| crystal | space group | system | experimental value | functional | mean atomic volume [Å³ per atom] |
|---|---|---|---|---|---|
| NbAs2 (niobium arsenide) | C2/m | biaxial ε∥ = +2.4%, (001) plane | unstrained NbAs2 (C2/m): volume = 18.01 Å³/atom (295 K, diffraction) | BEEF-vdW | 19.2 |
| C10H8N2 | P2_1/c | P = 4.5 GPa | C10H8N2 (P21/c) at ambient pressure: volume = 10.67 Å³/atom (100 K, diffraction) | HSE06+D3 | 8.4 |
| HfTiGe2O8 | Imm2 | +0.75% biaxial strain in the (001) plane | - | DFT-HSE06 | 10.5 |
| TiHf3C2S2 | P-3m1 | biaxial ε∥ = +2.4%, (0001) plane | - | DFT-r2SCAN | 14.7 |